Co4GaGe3 (space group R3) (double counting: fixed, bands: r2scan, kelvin: 300) was studied in r2SCAN+DMFT at 300 K with a fixed double counting, where its resistivity's change with a tenth of the assumed scattering rate equals 65 %.
The (100) surface of La2Bi4O9 (space group C2) was studied in r2SCAN+rVV10 (remark: may be polar), where its surface energy equals 0.80 J/m².
Within Meep, on r2SCAN, Tb$_{2}$PtAl$_{6}$Si$_{4}$ (space group R$\bar{3}$m, No. 166) is found to have a wire-grid extinction ratio at 365 nm of 32.8 dB and a wire-grid transmittance at 365 nm of 65 %.
Ruddlesden-Popper K$_{3}$Zn$_{2}$F$_{7}$ was studied in Boltzmann equation in r2SCAN, where its share of the lattice thermal conductivity that is tunnelling between modes in r2SCAN at 300 K equals 23.19 %, its ratio of the best direction's lattice thermal conductivity to the worst's at 300 K by the Boltzmann equation in r2SCAN equals 1.70, its lattice thermal conductivity in its worst direction at 300 K by the Boltzmann equation in r2SCAN equals 1.40 W/(m K), its mean width of the phonons, as a share of their frequency, in r2SCAN at 300 K equals 6.6 % and its mean lattice thermal conductivity at 300 K by the Boltzmann equation in r2SCAN equals 2.04 W/(m K).
Within r2SCAN+U, MgMn$_{2}$(PO$_{4}$)$_{2}$F$_{2}$ (space group P$\bar{1}$, No. 2) is found to have a density of 3.43 g/cm³ and an energy above competing phases of 55 meV/atom.
Within DD-RSH-CAM, Li$_{3}$VS$_{4}$ (space group I$\bar{4}$2m, No. 121) is found to have a calculated excess of the least direct gap over the band gap by DD-RSH-CAM of 0.09 eV.
When InTaO4 (P2/c) is measured, the highest zone-centre phonon is 829 cm⁻¹ (powder, Raman scattering). Within r2SCANh, wolframite-type indium orthotantalate (remark: without LO-TO splitting) is found to have a highest zone-center phonon frequency of 835 cm⁻¹.
In the lab, Er2Si2O7 (P21/c) shows a volume of 12.69 Å³/atom (diffraction). Within r²SCAN, γ-erbium pyrosilicate is found to have a volume of 12.6 Å³ per atom.
Within r2SCAN, from the optical spectrum, La2O (space group P4/mmm) is found to have a plasma energy of the free electrons of 5.46 eV.
Within AMSET (r2SCAN's bands fitted to HSE06's, with spin-orbit coupling), MgCdZn$_{2}$Te$_{4}$ (space group I$\bar{4}$, No. 82) (temperature: 300, bands: hse06, carriers: electrons, doping: 19) is found to have a mobility of electrons at 300 K by AMSET of 427 cm²/(V s), a mobility of electrons at 300 K by AMSET along the second-best axis of 429 cm²/(V s), a share of polar phonons in the pure crystal's scattering of electrons at 300 K of 97 %, a rate at which polar phonons scatter electrons in the pure crystal at 300 K of 28.2 per ps, a mobility with 10¹⁹ electrons per cm³ at 300 K by AMSET of 396 cm²/(V s) and a conductivity with 10¹⁹ electrons per cm³ at 300 K by AMSET of 634 S/cm.
Within Boltzmann equation in r2SCAN, MgInGaTe$_{4}$ (space group I$\bar{4}$, No. 82) (temperature: 300) is found to have a mean lattice thermal conductivity at 300 K by the Boltzmann equation in r2SCAN of 4.79 W/(m K), a lattice thermal conductivity in r2SCAN at 300 K in the worst direction of 3.14 W/(m K), a ratio of the lattice thermal conductivity in r2SCAN at 300 K in the best direction to that in the worst of 1.79, a mean width of the phonons, as a share of their frequency, in r2SCAN at 300 K of 0.9 % and a share of the lattice thermal conductivity that is tunnelling between modes at 300 K by the Boltzmann equation in r2SCAN of 1.00 %.
Within r²SCAN, SrGa$_{2}$As$_{2}$ (001) (space group P2/m, No. 10) is found to have a surface energy of 0.49 J/m².
CdCN2 (space group R-3m) was studied in r²SCAN, where its formation energy equals -0.02 eV per atom.
CaMnSnO$_{4}$ (021) (space group Pmc2$_{1}$, No. 26) was studied in r2SCAN+U (remark: perhaps lowered by a distortion), where its surface energy equals 1.37 J/m².
Within r²SCAN, Ca$_{3}$Zn (space group Cmcm, No. 63) is found to have a largest atomic moment of 0.10 μB, a magnetisation of 0.01 T and a size of the spin polarisation at Fermi level of 3 %.
Within HSE06, Ge$_{3}$Sb$_{4}$O$_{12}$ (space group I$\bar{4}$3d, No. 220) is found to have a calculated band gap of 4.80 eV.